Computed values

| compound | space group | case | experiment | theory | cell volume per atom [Å³/atom] |
|---|---|---|---|---|---|
| cubic barium metatitanate | - | -1.5% biaxial strain parallel to (110) | unstrained BaTiO3 (Pm-3m): volume = 12.86 Å³/atom (diffraction) | PBE | 13 |
| Sc2BiAlO6 | P-6m2 | - | - | SCAN | 13 |
| GaAlN2 | Cm | +1.2% biaxial strain parallel to (001) | - | SevenNet-l3i5 (machine-learned potential) | 11 |
| PbSiCTe | R3m | at 2 gigapascals | - | PBE | 26 |